Computed values

Formula, Space group, Method, Atomic volume [A^3/atom], experiment
hexagonal Ru-Cu compound Ru₃Cu, "P6̄m2, hexagonal", PBE, 13.5, -
monoclinic MgCd₂HgSe₄ (magnesium cadmium mercury selenide), "Cm, monoclinic", PET-MAD-S 1.6 (machine-learned potential), 28.4, -
orthorhombic zinc silicon nitride, -, PBE+D3(BJ), 10.4, -
cubic niobium, "Im3̄m, cubic", PBE, 18.2, volume 18.56 Å³/atom (diffraction)